Calculated properties

When beta-SeCl₄ is calculated with r2SCAN+D4, the E_f is -0.50 eV/atom. As measured, it has a formation enthalpy of -188.4 kJ/mol (298 K). We ran vdW-DF-cx on CsDyZnTe3 (Cmcm) and found that its E_f is -1.10 eV/atom. When Ti₃AlC₂ MAX phase is calculated with optB88-vdW, the E_f is -0.85 eV/atom. When half-Heusler MnIrSn is calculated with MACE-MPA-0 (a learned potential that was trained on PBE), at its own relaxed structure and not DFT's, the E_f is -0.09 eV/atom. We ran DFT (PBE) on alpha-BaZn₂As₂ (No. 62) and found that its E_f is -0.69 eV/atom. When alpha-ZrSi is calculated with DFT (PBEsol), the E_f is -1.03 eV/atom. Measurements on it find a formation enthalpy of -37 kcal/mol (FeB type, 298 K). We ran rev-vdW-DF2 on AgPd(IO3)3 (P-1) and found that its E_f is -0.37 eV/atom. When InSb₂S₄Cl (No. 12) is calculated with vdW-DF3-opt2, the E_f is -0.56 eV/atom. We ran r2SCAN+D3 on Ni3Sn-type LaAl₃ and found that its E_f is -0.47 eV/atom. In experiments on it, the formation enthalpy is -176 kJ/mol, or -0.456 eV/atom (powder, direct calorimetry). When KYbW2O8 (C2/c) is calculated with r2SCAN meta-GGA, the E_f is -2.67 eV/atom. We ran r2SCAN+D4 on Pd₂ZrGa (No. 225) and found that its E_f is -0.75 eV/atom. When Mo₂S₃ (No. 11) is calculated with r2SCAN+D4, the E_f is -0.85 eV/atom. When it is measured, the formation enthalpy is -407.1 kJ/mol (298.15 K, from regression of equilibrium data, high-temperature equilibrium data).